Simulation summary

tetragonal Al2NiRu2 (I4mm), neutral antisite Ni on the Al sublattice (Ni(Al)) (14-fold site), 25-atom cell, μ_i = μ_i(pure element); PBEsol; defect formation enthalpy ΔH_f 1.4 eV
tetragonal AuNb8 (110) (I4/mmm), 20.5 Å thick layer; HSE06; work function 4.5 eV
tetragonal PtCo (P4/nmm); r²SCAN; net magnetic moment μ 1.2 μB/atom; vs lab value: PtCo (P4/mmm): saturation moment per atom 1.2 μB (magnetization)
tetragonal ordered Ta0.625Nb0.375C (P4/mmm), neutral Nb-site vacancy (V(Nb)) (site 1 of 2), 32-site supercell; r²SCAN; DOS near E_F (about ±0.4 eV) 0.311 states/eV per atom
Sc5Se4S (I4/m); PBEsol; volume per atom 19 Å³ per atom
Ca2SnO4 (Pbam), Ag substituting for Ca, 1 in 8; PBEsol; substitution energy E_sub 6.7 eV
Zr2NbAu (P4/mmm), (110) surface, 7.3 Å film; PBEsol; work function 4.2 eV
orthorhombic Cu4Co2Al3Ti (Amm2); PBEsol+DMFT; largest long-lived d-shell local moment in the paramagnetic state 0.337 μB; largest instantaneous d-shell moment m_inst 1.611 μB; mass enhancement m*/m 1.461
InNaGe2O6 pyroxene, neutral O-site vacancy (V(O)) (3-fold site), 40-atom cell, μ_i = μ_i(pure element); r²SCAN; defect formation enthalpy ΔH_f 3.5 eV
monoclinic ordered Sn0.2Ge0.8 (Cm), Al substituting for Sn (Al(Sn)) (site 1 of 2), 1 out of 6; r²SCAN; unit cell dimension a 13.66 Å; lattice parameter b 4.105 Å; length of lattice vector c 10.13 Å; doped-site bond distance d_avg, averaged over the 4 nearest neighbours 2.482 Å; ΔV_atom/V_atom -1.436 %
triclinic VBiZn2O6 (P-1), P substituting for O (P(O)) (site 1 of 6), 1 out of 24; HSE06; calculated maximum gap around the Fermi energy 1.403 eV; calculated E_LUMO − E_HOMO 1.403 eV; M_tot per cell 1 μB; maximum site-projected spin moment 0.408 μB; vs lab value: undoped VBiZn2O6 (P-1): band gap 2.4 eV (powder, diffuse reflectance)
Gd2S3-type Sc2O3 (Pnma), (100) surface, 8.4 Å film; LDA; calculated E_gap 2.7 eV; vs lab value: bulk Sc2O3 (Ia-3): band gap 5.7 eV
AgIn2PSe2 (I-4m2); HSE06; calculated smallest direct gap 0.859 eV
orthorhombic WNb2HfSi2 (Fmm2); PET-OMAD-S (machine-learned potential); shear modulus (VRH average) 80.26 GPa; E_VRH 208.3 GPa; isotropic Poisson ratio (VRH) 0.298; polycrystalline longitudinal elastic wave velocity v_l 5.165 km s⁻¹; polycrystalline transverse sound velocity 2.773 km s⁻¹; Debye temperature from elastic constants 365.7 K
tetragonal NiCoFe2Sn4Zr4 (P4); r²SCAN; net magnetic moment μ 0.3 μB/atom
orthorhombic InLaPo2 (Amm2); r²SCAN; ΔE_f -1.1 eV atom⁻¹
tetragonal Ac4O4Br3Cl (I4mm); PBEsol; polycrystalline longitudinal elastic wave velocity v_l 3.695 km s⁻¹; polycrystalline transverse sound velocity 2.047 km s⁻¹; Debye temperature from elastic constants 242.0 K
tetragonal In4SbTe3 (I4/mmm); HSE06; DOS near E_F (about ±0.2 eV) 0.314 states/eV per atom
rhombohedral Al2CuAu4Mg (R-3m); PBEsol (remark: without LO-TO splitting); highest phonon wavenumber at q = 0 (without LO–TO splitting) 279 cm^-1
orthorhombic Cu4Ag5 (Fmmm); r²SCAN; calculated E_gap 0.0 eV
monoclinic BiLuO4 (010) (C2/c), 5.5 Å thick layer; HSE06; E_vac − E_CBM 5.3 eV
tetragonal Al2CuCr (P4/mmm); r²SCAN; unit cell dimension a 4.090 Å; length of lattice vector c 3.206 Å
Cu8In (I4/mmm); SOGGA; ΔE_f 0.0 eV atom⁻¹
tetragonal NiCo4Fe5 (101) (P4/m), 10.3 Å thick layer; r²SCAN; DOS near E_F (about ±0.2 eV) 0.548 states/eV per atom; spin polarisation near the Fermi level -55.00 %; maximum site-projected spin moment 3.232 μB